First-principles data

GaAlAsBi (space group I212121), -2% biaxial strain in the (001) plane
functional: PBEsol
cell volume per atom: 26 Å^3/atom

CoAl (space group C2/m)
functional: r2SCAN
magnetic moment: 0.5 μ_B/atom

ZrTiCu2 (space group Cm)
functional: PBEsol
shortest center-to-vertex distance in the Ti coordination polyhedron: 2.565 Å
distance from Ti to its farthest first-shell neighbor: 3.190 Å

InSc2YN4 (space group I4/mmm)
functional: PBE
length of lattice vector a: 4.691 Å
unit cell dimension c: 9.308 Å
density ρ: 5.670 g/cm3
mean NN distance: 2.327 Å
shortest center-to-vertex distance in the In coordination polyhedron: 2.329 Å
distance from In to its farthest first-shell neighbor: 2.345 Å

Ba2LaCu3O6 (space group P4/mmm)
functional: PBEsol
cell volume per atom: 15 Å^3/atom

MoW5TiTa (space group R3m)
functional: LAK
DOS near EF (about ±0.2 eV): 0.597 states/eV per atom

cubic BaTiO3 (space group Pm-3m), -0.8% biaxial strain in the (001) plane
functional: GW (G0W0 from PBEsol)
computed minimum direct band gap: 3.308 eV
experiment: unstrained BaTiO3 (Pm-3m): band gap = 3.41 eV (thermal gap from high-temperature equilibrium conductivity (above 600 C), conductivity minimum vs PO2)

K2SeBr6 (space group Fm-3m), -1% uniaxial strain along [110]
functional: PET-OMat-S (machine-learned potential)
energy relative to the unstrained structure: 0.159 meV per atom
uniaxial tensile stress (negative in compression): -0.148 GPa

Tm3Fe4Ge4 (space group Immm)
functional: PBE
formation energy from the elements: -0.5 eV atom⁻¹

SnZrBa2O6 (space group P4/mmm), at 8 GPa, starting from the Amm2 structure
functional: PBEsol
cell volume per atom: 14 Å^3/atom

GeSi3O8 (space group Fmm2), under an applied pressure of 6 GPa
functional: PET-MAD-S 1.6 (machine-learned potential)
cell volume per atom: 17 Å^3/atom

Ag3Fe3Se4 (space group Cm)
functional: PBEsol
cell volume per atom: 19 Å^3/atom

GaIn2P3 (space group Imm2)
functional: r2SCAN
computed minimum direct band gap: 1.353 eV

Al3PAsSb (space group Cm)
functional: PET-OMat-S (machine-learned potential)
bulk modulus: 64 GPa

In2Al2PBi3 (space group Pmm2)
functional: PBEsol
remark: without LO-TO splitting
top zone-centre optical mode: 375 cm-1

Hg4Te3Se (space group P-43m)
functional: LDA
cell volume per atom: 32 Å^3/atom

Pb2W (space group P6222), (0001) plane strained biaxially by -2%
functional: EAM (force field)
energy relative to the unstrained structure: 12.82 meV per atom
direction-averaged in-plane stress σip (positive for tension): -4.107 GPa

6H-perovskite Ru2Ba3LaO9
functional: HSE06
highest spin magnetic moment among all atomic sites: 1.454 μ_B
experiment: ordered moment = 1.4 μB (6-layer polytype, for Ru, 1.6 K, neutron powder diffraction)

lanthanum vanadite (LaVO3) (space group R-3c), [11-20]–[1-100] shear strain: +1.5%
functional: PBEsol
remark: doubtful: the cell may not be fully relaxed
energy relative to the unstrained structure: 0.625 meV per atom
stress in shear: 1.141 GPa

HfNbO4 (space group P-4m2)
functional: MACE-MPA-0 (machine-learned potential)
second-order elastic constant C11: 354.7 GPa
second-order elastic constant C12: 249.4 GPa
second-order elastic constant C13: 90.14 GPa
second-order elastic constant C33: 287.3 GPa
second-order elastic constant C44: -53.30 GPa

Al2Ga2B3As7 (space group I-4m2), under an applied pressure of 10 GPa
functional: PBEsol
me*: 0.55 mₑ

HfTiMg2O6 (space group R3)
functional: PBEsol
Voigt–Reuss–Hill shear modulus: 82.75 GPa
Young's modulus (Voigt–Reuss–Hill average): 212.3 GPa
second-order elastic constant C11: 315.1 GPa
second-order elastic constant C12: 142.9 GPa
second-order elastic constant C13: 85.35 GPa

Ga4AlAs5 (space group I-4)
functional: HSE06@PBE
computed band-gap energy: 1.5 eV
experiment: Al0.2Ga0.8As (alloy, F-43m): band gap = 1.7 eV (film, host layers of quantum well solar cell)

VTa3O10 (space group Amm2), [001]–[100] shear strain: +3%
functional: PBE
energy relative to the unstrained structure: -1.156 meV per atom
stress in shear: -0.232 GPa